Computed values

Ca₃C₁₆Cl₂ [R3̄m, #166]
functional: r²SCAN+rVV10
shear modulus: 79 GPa
Young's modulus: 197 GPa

InCa₃Te₄ [Pm3̄m, #221]
functional: r2SCAN meta-GGA
shear modulus: 23 GPa
Young's modulus: 58 GPa

HfO₂ [C2/m, #12]
functional: r2SCAN meta-GGA
shear modulus: 56 GPa
Young's modulus: 151 GPa
observed: HfO2 (P21/c): shear modulus 109.2 GPa (powder, sonic resonance at room temperature); HfO2 (phase not stated): Young's modulus 220 GPa

SiCH2 [P3m1]
functional: r2SCAN meta-GGA
shear modulus: 32 GPa
Young's modulus: 77 GPa